DFT results

When Ta₂TiCo₉ [#164] ((0001) biaxial strain, ε = -1.5%) is calculated with r2SCAN meta-GGA, the lattice constant a is 4.989 Å, the lattice constant c is 6.250 Å, the density is 11.59 g/cm³, the mean distance to the nearest neighbour is 2.486 Å, the shortest distance from Co to its first shell of neighbours is 2.478 Å and the longest distance from Co to its first shell of neighbours is 2.558 Å.
When Ta₃Mo₅ [#99] is calculated with r2SCAN meta-GGA, the lattice constant a is 3.190 Å, the lattice constant c is 12.92 Å, the density is 12.92 g/cm³ and the mean distance to the nearest neighbour is 2.744 Å.
We ran r2SCAN meta-GGA on Hf₂PdCu [#123] and found that its lattice constant a is 3.280 Å, its lattice constant c is 6.461 Å, its density is 12.59 g/cm³ and its mean distance to the nearest neighbour is 2.813 Å.
When AgAcPH [#129] is calculated with r2SCAN meta-GGA, the lattice constant a is 4.202 Å, the lattice constant c is 8.656 Å, the density is 7.973 g/cm³, the mean distance to the nearest neighbour is 2.650 Å, the shortest distance from H to its first shell of neighbours is 2.592 Å and the longest distance from H to its first shell of neighbours is 2.592 Å.
We ran r2SCAN meta-GGA on CrSbF6 [R-3] (remark: doubtful: two programs disagree under PBEsol) and found that its lattice constant a is 5.268 Å and its lattice constant c is 14.39 Å.
We ran r2SCAN meta-GGA on ZrMoZn4 [F-43m] and found that its lattice constant a is 7.103 Å, its density is 8.315 g/cm³, its mean distance to the nearest neighbour is 2.646 Å, its shortest distance from Zn to its first shell of neighbours is 2.496 Å and its longest distance from Zn to its first shell of neighbours is 2.527 Å.
We ran r2SCAN meta-GGA on hafnium germanate (HfGeO₄) [#65] (pressure: 20 GPa) and found that its lattice constant a is 6.325 Å, its lattice constant b is 6.444 Å, its lattice constant c is 2.990 Å, its density is 8.586 g/cm³, its mean distance to the nearest neighbour is 1.884 Å and its shortest distance from Ge to its first shell of neighbours is 1.823 Å.
We ran HSE06 hybrid DFT on In₃GaAl₂N₆ [#156] ((0001) biaxial strain, ε = -2.4%) and found that its lattice constant a is 3.245 Å, its lattice constant c is 16.56 Å, its density is 6.070 g/cm³, its mean distance to the nearest neighbour is 1.959 Å, its shortest distance from In to its first shell of neighbours is 2.071 Å and its longest distance from In to its first shell of neighbours is 2.168 Å.
When Li₄OBr₂ [#139] is calculated with HSE06 hybrid DFT, the lattice constant a is 3.900 Å, the lattice constant c is 13.84 Å, the density is 3.212 g/cm³, the mean distance to the nearest neighbour is 2.151 Å, the shortest distance from Li to its first shell of neighbours is 1.875 Å and the longest distance from Li to its first shell of neighbours is 1.950 Å.
We ran r2SCAN meta-GGA on Si5CGe4 [I-4m2] and found that its lattice constant a is 3.747 Å, its lattice constant c is 26.69 Å, its density is 3.927 g/cm³, its mean distance to the nearest neighbour is 2.280 Å, its shortest distance from C to its first shell of neighbours is 2.111 Å and its longest distance from C to its first shell of neighbours is 2.111 Å.
When MnPb₂ [#140] is calculated with r2SCAN meta-GGA, the lattice constant a is 7.091 Å, the lattice constant c is 5.916 Å, the density is 10.48 g/cm³, the mean distance to the nearest neighbour is 3.000 Å, the shortest distance from Pb to its first shell of neighbours is 3.020 Å and the longest distance from Pb to its first shell of neighbours is 3.813 Å.
When Cd₂SSe [#141] ((001) biaxial strain, ε = +1.5%) is calculated with r2SCAN meta-GGA, the lattice constant a is 5.659 Å, the lattice constant c is 11.01 Å, the density is 6.329 g/cm³, the mean distance to the nearest neighbour is 2.713 Å, the shortest distance from Cd to its first shell of neighbours is 2.675 Å and the longest distance from Cd to its first shell of neighbours is 2.831 Å.
Experimentally, ScCuO2 (P63/mmc) at ambient pressure has a = 3.218, c = 11.405 Å (250 K, diffraction). We ran r2SCAN meta-GGA on 2H-ScCuO2 [P63/mmc] (at 7.5 GPa) and found that its lattice constant a is 3.157 Å, its lattice constant c is 11.33 Å, its density is 4.771 g/cm³, its mean distance to the nearest neighbour is 1.879 Å, its shortest distance from Sc to its first shell of neighbours is 2.091 Å and its longest distance from Sc to its first shell of neighbours is 2.091 Å.
Experimentally, PdAl (Pm-3m) has a = 3.049 Å (CsCl type, phase stable above 1128 K) and a density of 7.812 g/cm³ (cubic, phase stable above 1128 K, X-ray). We ran r2SCAN meta-GGA on B2 PdAl and found that its lattice constant a is 3.052 Å, its density is 7.790 g/cm³, its mean distance to the nearest neighbour is 2.643 Å and its mean distance from Al to its 8 nearest neighbours is 2.643 Å.
We ran r2SCAN meta-GGA on Ga₂Al₃O₈ [#12] ((010) biaxial strain, ε = -1%) and found that its lattice constant a is 9.631 Å, its lattice constant b is 5.748 Å, its lattice constant c is 4.847 Å, its density is 4.643 g/cm³, its mean distance to the nearest neighbour is 1.849 Å and its shortest distance from Al to its first shell of neighbours is 1.864 Å.
We ran r2SCAN meta-GGA on Ga2AlPSb2 [P3m1] and found that its lattice constant a is 4.192 Å, its lattice constant c is 10.30 Å, its density is 4.670 g/cm³ and its mean distance to the nearest neighbour is 2.510 Å.
We ran DFT (PBEsol) on WMoRuNi [Pmm2] and found that its lattice constant a is 2.738 Å, its lattice constant b is 4.304 Å, its lattice constant c is 4.652 Å, its density is 13.32 g/cm³ and its mean distance to the nearest neighbour is 2.636 Å.
We ran r2SCAN meta-GGA on ZrTa₂Rh₉ [#164] (-2% [112̄0] uniaxial strain) and found that its lattice constant a is 5.492 Å, its lattice constant c is 6.755 Å, its density is 13.16 g/cm³, its mean distance to the nearest neighbour is 2.684 Å, its shortest distance from Ta to its first shell of neighbours is 2.693 Å and its longest distance from Ta to its first shell of neighbours is 2.747 Å.
When ZnIr₂Sn₂ [#12] is calculated with r2SCAN meta-GGA, the lattice constant a is 7.553 Å, the lattice constant b is 4.364 Å, the lattice constant c is 5.486 Å, the density is 12.62 g/cm³, the mean distance to the nearest neighbour is 2.682 Å and the mean distance from Zn to its 6 nearest neighbours is 2.680 Å.
When Hg₂Te₂Se₃S [#8] ((001) biaxial strain, ε = +0.75%) is calculated with r2SCAN+D3(BJ), the lattice constant a is 14.38 Å, the lattice constant b is 3.975 Å, the lattice constant c is 7.770 Å, the density is 7.070 g/cm³, the mean distance to the nearest neighbour is 2.555 Å and the shortest distance from Se to its first shell of neighbours is 2.516 Å.
When Ga₃AlP₂As₂ [#160] ((112̄0) biaxial strain, ε = +1%) is calculated with r2SCAN meta-GGA, the lattice constant a is 3.959 Å, the lattice constant c is 38.93 Å, the density is 4.255 g/cm³, the mean distance to the nearest neighbour is 2.404 Å, the shortest distance from Al to its first shell of neighbours is 2.387 Å and the longest distance from Al to its first shell of neighbours is 2.441 Å.
In the lab, S (Fddd) shows a density of 2.06 g/cm³ (293 K). When sulfur (S) [#63] is calculated with HSE06+D3, the lattice constant a is 9.842 Å, the lattice constant b is 5.449 Å, the lattice constant c is 3.845 Å, the density is 2.065 g/cm³ and the mean distance to the nearest neighbour is 1.861 Å.
When Na₂TaBiO₆ [#146] ((0001) biaxial strain, ε = +1.6%) is calculated with r2SCAN meta-GGA, the lattice constant a is 5.661 Å, the lattice constant c is 13.64 Å, the density is 7.002 g/cm³, the mean distance to the nearest neighbour is 2.075 Å, the shortest distance from Bi to its first shell of neighbours is 2.098 Å and the longest distance from Bi to its first shell of neighbours is 2.098 Å.
When Mg₃Hf₃NiPd₅ [#35] (pressure: 8 GPa) is calculated with r2SCAN meta-GGA, the lattice constant a is 4.499 Å, the lattice constant b is 13.51 Å, the density is 10.36 g/cm³, the mean distance to the nearest neighbour is 2.687 Å, the shortest distance from Mg to its first shell of neighbours is 2.701 Å and the change in volume is -6.074 %.
We ran r2SCAN meta-GGA on V₆Mo₃MnCr₂ [#65] (+2.4% [010] uniaxial strain) and found that its lattice constant a is 4.135 Å, its lattice constant b is 12.91 Å, its lattice constant c is 5.950 Å, its density is 7.865 g/cm³, its mean distance to the nearest neighbour is 2.527 Å and its shortest distance from Mn to its first shell of neighbours is 2.506 Å.
We ran r2SCAN meta-GGA on GaAl5As6 [Pmm2] and found that its lattice constant a is 4.016 Å, its lattice constant b is 12.05 Å, its lattice constant c is 5.668 Å, its density is 3.962 g/cm³ and its mean distance to the nearest neighbour is 2.457 Å.
When AcCuOTe [#129] ((001) biaxial strain, ε = +1%) is calculated with r2SCAN meta-GGA, the lattice constant a is 4.334 Å, the lattice constant c is 9.369 Å, the density is 8.195 g/cm³, the mean distance to the nearest neighbour is 2.579 Å, the shortest distance from Te to its first shell of neighbours is 2.664 Å and the longest distance from Te to its first shell of neighbours is 2.664 Å.
When calcium indate (CaIn₂O₄) [#63] is calculated with r2SCAN meta-GGA, the lattice constant a is 3.202 Å, the lattice constant b is 10.57 Å, the lattice constant c is 10.46 Å, the density is 6.261 g/cm³ and the mean distance to the nearest neighbour is 2.168 Å.
We ran HSE06 hybrid DFT on In₃Al₂As₅ [#160] (pressure: 4 GPa) and found that its lattice constant a is 4.118 Å, its lattice constant c is 50.61 Å, its density is 5.180 g/cm³, its mean distance to the nearest neighbour is 2.495 Å, its shortest distance from As to its first shell of neighbours is 2.410 Å and its longest distance from As to its first shell of neighbours is 2.600 Å.
As measured, PrAlO3 (R-3c) has a = 5.334, c = 12.97 Å. When rhombohedral perovskite praseodymium aluminate is calculated with DFT (PBEsol), the lattice constant a is 5.314 Å, the lattice constant c is 12.85 Å, the density is 6.846 g/cm³ and the mean distance to the nearest neighbour is 1.991 Å.
When Y2AlN3 [Immm] (+0.8% biaxial strain in the (010) plane) is calculated with r2SCAN meta-GGA, the lattice constant a is 3.277 Å, the lattice constant b is 4.786 Å, the lattice constant c is 9.847 Å, the density is 5.307 g/cm³, the mean distance to the nearest neighbour is 2.249 Å and the shortest distance from N to its first shell of neighbours is 2.190 Å.
We ran HSE06 hybrid DFT on NaCrTiS₄ [#8] (pressure: 10 GPa) and found that its lattice constant a is 12.28 Å, its lattice constant b is 3.387 Å, its lattice constant c is 5.742 Å, its density is 3.512 g/cm³, its mean distance to the nearest neighbour is 2.370 Å and its shortest distance from Cr to its first shell of neighbours is 2.336 Å.